DFT results

r²SCAN predicts that B2 NiAl [Pm-3m] (+1% biaxial strain in the (001) plane) (remark: without LO-TO splitting) has a highest Γ-point phonon frequency of 309 cm^-1.
SevenNet-l3i5 (machine-learned potential) predicts that IrCoNiSi6 [I4mm] (remark: without LO-TO splitting) has a highest Γ-point phonon frequency of 383 cm^-1.
PET-OMAD-S (machine-learned potential) predicts that ZrTi3Si4 [Pm] (remark: without LO-TO splitting) has a highest Γ-point phonon frequency of 444 cm^-1.
bond-order (force field) gives Cd2SeTe [P3m1] (remark: without LO-TO splitting) a highest Γ-point phonon frequency of 215 cm^-1.
r2SCAN+D3(BJ) gives YPaO4 [I41/amd] (+4.5% biaxial strain in the (001) plane) (remark: without LO-TO splitting) a highest Γ-point phonon frequency of 639 cm^-1.
PET-OMAD-S (machine-learned potential) gives GeSi2O6 [C2] (remark: without LO-TO splitting) a highest Γ-point phonon frequency of 1087 cm^-1.
LDA gives CoCu2 [Fm-3m] (remark: without LO-TO splitting) a highest Γ-point phonon frequency of 269 cm^-1.
PET-OMat-S (machine-learned potential) predicts that TiO2 [P3_221] (remark: without LO-TO splitting) has a highest Γ-point phonon frequency of 965 cm^-1. Experiment gives TiO2 (rutile, P42/mnm) a highest zone-centre phonon of 24.78 THz (B2g mode, Raman scattering).
PET-OMat-S (machine-learned potential) predicts that CdZnTe2 [R3m] (+1% biaxial strain in the (0001) plane) (remark: without LO-TO splitting) has a highest Γ-point phonon frequency of 162 cm^-1.
MACE-MPA-0 (machine-learned potential) gives BaCaHf2O6 [I-42m] (remark: without LO-TO splitting) a highest Γ-point phonon frequency of 771 cm^-1.
MACE-MPA-0+D3(BJ) (machine-learned potential) gives Mo2S3Se [P3m1] (+3% uniaxial strain along [1-100]) (remark: without LO-TO splitting) a highest Γ-point phonon frequency of 467 cm^-1.
PBEsol gives sphalerite-type CdTe (remark: without LO-TO splitting) a highest Γ-point phonon frequency of 142 cm^-1. When CdTe (F-43m) is measured, the highest zone-centre phonon is 141 cm⁻¹ (Raman scattering).
PET-OMat-S (machine-learned potential) gives Nb3Mo2N5 [C2/m] (remark: without LO-TO splitting) a highest Γ-point phonon frequency of 639 cm^-1.
r2SCAN+rVV10 predicts that SnO [Pmn2_1] (-3% biaxial strain in the (010) plane) (remark: without LO-TO splitting) has a highest Γ-point phonon frequency of 522 cm^-1.
PET-OMAD-S (machine-learned potential) gives CdHg3S2Se2 [P3m1] (remark: without LO-TO splitting) a highest Γ-point phonon frequency of 269 cm^-1.
r²SCAN predicts that MgZn4O5 [C2/m] (-1.5% biaxial strain in the (001) plane, other dimensions held) (remark: without LO-TO splitting) has a highest Γ-point phonon frequency of 547 cm^-1.
PET-OMat-S (machine-learned potential) gives Ta6BSi2 [P-62m] (remark: without LO-TO splitting) a highest Γ-point phonon frequency of 617 cm^-1.
PET-OMat-S (machine-learned potential) predicts that Au9In2Sn [P-3m1] (remark: without LO-TO splitting) has a highest Γ-point phonon frequency of 119 cm^-1.
SevenNet-l3i5 (machine-learned potential) gives Mg2CaHgS4 [R3m] (remark: without LO-TO splitting) a highest Γ-point phonon frequency of 321 cm^-1.
EAM (force field) gives hcp Pb [P63/mmc] (remark: without LO-TO splitting) a highest Γ-point phonon frequency of 71 cm^-1.
PBEsol predicts that Ga2AlAs3 [Imm2] (+1.6% biaxial strain in the (001) plane) (remark: without LO-TO splitting) has a highest Γ-point phonon frequency of 346 cm^-1.
PBE predicts that InCuSe [Cmme] (remark: without LO-TO splitting) has a highest Γ-point phonon frequency of 312 cm^-1.
SevenNet-l3i5 (machine-learned potential) predicts that BaSn3 [Pm-3m] (remark: without LO-TO splitting) has a highest Γ-point phonon frequency of 105 cm^-1.
vdW-DF-C09 gives Ca2SO [P4/mmm] (remark: without LO-TO splitting) a highest Γ-point phonon frequency of 372 cm^-1.
MACE-MPA-0 (machine-learned potential) gives HfZrN2 [P4/nmm] (remark: without LO-TO splitting) a highest Γ-point phonon frequency of 453 cm^-1.
PET-OMat-S (machine-learned potential) predicts that K2LuCuI6 [Fm-3m] (remark: without LO-TO splitting) has a highest Γ-point phonon frequency of 135 cm^-1.
SevenNet-l3i5 (machine-learned potential) predicts that MnFe2Pd2Ni7 [Pmm2] (remark: without LO-TO splitting) has a highest Γ-point phonon frequency of 274 cm^-1.
PET-OMAD-S (machine-learned potential) gives GaAlP2 [P3m1] (remark: without LO-TO splitting) a highest Γ-point phonon frequency of 430 cm^-1.
PBE gives Na2MgSn [P6_3/mmc] (remark: without LO-TO splitting) a highest Γ-point phonon frequency of 228 cm^-1.
PET-OMat-S (machine-learned potential) predicts that In2AlGaSb3As [Cm] (remark: without LO-TO splitting) has a highest Γ-point phonon frequency of 310 cm^-1.
PBE predicts that hieratite (K2SiF6) (+3% biaxial strain in the (001) plane, other dimensions held) (remark: without LO-TO splitting) has a highest Γ-point phonon frequency of 696 cm^-1. When unstrained K2SiF6 (cubic, Fm-3m) is measured, the highest zone-centre phonon is 722 cm⁻¹ (powder, infrared and INS).
PBEsol gives AcN [P63mc] (remark: without LO-TO splitting) a highest Γ-point phonon frequency of 383 cm^-1.